* Ni2CuIn [F-43m]: r²SCAN volume 13 Å³/atom
* monoclinic In3GaAlSb5 [#8], +3% isotropic strain within the (100) plane: GGA-PBE volume 35 Å³/atom
* rhombohedral LaLuAl2O6 [#155]: MACE-MPA-0 (machine-learned potential) volume 11 Å³/atom
* hexagonal SnSiC2 [#186], -1.6% isotropic strain within the (0001) plane: PET-OMAD-S+D3(BJ) (machine-learned potential) volume 12 Å³/atom
* pyrite-type AuSb2: vdW-DF2 volume 30 Å³/atom; vs expt.: volume 24.60 Å³/atom (diffraction)
* Mg4HfSiO8 [C2/m], +2% uniaxial strain along [010]: GGA-PBE volume 11 Å³/atom
* monoclinic MnFe3 [#12], +1.5% [001] uniaxial strain: MEAM (force field) volume 12 Å³/atom
* rhombohedral K3SI [#146]: GGA-PBE volume 44 Å³/atom
* orthorhombic AlB5As6 [#38], at a pressure of 2 GPa: PBE+D3(BJ) volume 17 Å³/atom
* monoclinic MgZn7O8 [#12], +0.5% isotropic strain within the (001) plane: GGA-PBEsol volume 10 Å³/atom
* monoclinic CaMn2O3 [#11]: PBE+U volume 15 Å³/atom
* rhombohedral Cd2SeTe [#160]: PET-OMat-S+D3(BJ) (machine-learned potential) volume 32 Å³/atom
* monoclinic Sc4GaN5 [#12]: PET-MAD-S 1.6 (machine-learned potential) volume 11 Å³/atom
* trigonal TaSi5C5Sn [#143]: PET-OMat-S (machine-learned potential) volume 12 Å³/atom
* rhombohedral RuCo2NiSi8 [#160]: PET-OMAD-S (machine-learned potential) volume 13 Å³/atom
* cuprite (Cu2O), -1.2% isotropic strain within the (111) plane: rigid-ion Morse (force field) volume 13 Å³/atom; vs expt.: unstrained Cu2O (Pn-3m): volume 12.96 Å³/atom (diffraction)